Within r2SCAN, In2AlGaAs2Sb2 [Pm] is found to have an average As-site bond length (4 nearest neighbors) of 2.593 Å. Within PBEsol, SrSn2S3 [I4/mmm] (on the lattice of CaSn2S3) is found to have a R(589 nm) of 48.26 %, a real part of the complex refractive index at 589 nm of 3.802, an extinction coefficient k at 589 nm of 2.516, a real part of the complex refractive index at 193 nm of 1.714 and an extinction coefficient k at 193 nm of 1.923. Within HISS+SOC, Pb4Bi2O [I4/mmm] is found to have a computed bandgap energy of 0.00 eV. Within HISS, TaPd2 [Immm] (-0.75% uniaxial strain along [001]) (remark: doubtful: it relaxed to a cell whose proportions differ from the given one's by over 8%) is found to have a min. optical phonon freq. at Γ (imag. as negative) of 125.7 1/cm. Within PBEsol, BaBiAsO6 [P312] (remark: without LO-TO splitting) is found to have a top zone-centre optical mode of 637 1/cm. Within MACE-MPA-0 (machine-learned potential), Ba3SrNb2O9 [P-3m1] is found to have a V/N of 16.4 A^3/atom. Experiment gives Ba3SrNb2O9 (P63/mmc) a volume of 16.33 Å³/atom (diffraction). Within r2SCANh+SOC, In2Ga2AlAs5 [I-4m2] (-0.8% biaxial strain in the (001) plane) is found to have a computed smallest valence-to-conduction band gap at the same k-point of 1.182 eV, an E_strain of 1.071 meV atom⁻¹ and an avg. in-plane stress (+ = tension) of -0.874 GPa. ZrNiSi4 [R-3m] was studied in PET-OMat-S (machine-learned potential), where its bulk elastic modulus equals 121 GPa. Within PET-OMat-S (machine-learned potential), CrFe5Ir2N2 [I4/mmm] (remark: doubtful: the cell and its end members may not have kept one structure) is found to have an enthalpy of mixing ΔH_mix from the Pm-3m end members Cr3IrN and Fe3IrN of 1.731 meV atom⁻¹. Within r2SCAN+SOC, YPt2Cu [I4/mmm] is found to have a D(E) averaged from about 0.2 eV below to about 0.2 eV above E_F of 0.308 states/eV per atom and an average Fermi velocity of 6.484 10⁵ m/s. CoPt8 [I4/mmm] (+0.75% biaxial strain in the (001) plane) was studied in r2SCAN, where its min. optical phonon freq. at Γ (imag. as negative) equals 86.46 1/cm. Within r2SCAN, SiO2 [I-42d] (+3% uniaxial strain along [110], other dimensions held) is found to have a computed bandgap energy of 6.42 eV. Experimentally, unstrained SiO2 (amorphous, fused silica) has a band gap of 9.0 eV (298 K). Within TM, K3MgCoBiO6 [C2] is found to have a D(E) averaged from about 0.4 eV below to about 0.4 eV above E_F of 0.322 states/eV per atom, a spin polarization around the Fermi energy of -96.22 % and a maximum local spin moment of 2.624 Bohr magnetons. Within r2SCAN, Ga2AlP2As [Cm] (-0.8% uniaxial strain along [100]) is found to have a longest Al bond length in the first coordination shell of 2.423 Å and an average lateral strain of 0.185 %. Sc2S3 (scandium(III) sulfide) [C2/m] was studied in r2SCAN+D3(BJ)-ATM+SOC, where its computed smallest valence-to-conduction band gap at the same k-point equals 1.840 eV. Experimentally, Sc2S3 (Fddd) has a band gap of 2.8 eV. Within HSE06+D3, HfPtSSe3 [P3m1] (+4.5% biaxial strain in the (0001) plane) is found to have a computed bandgap energy of 0.89 eV.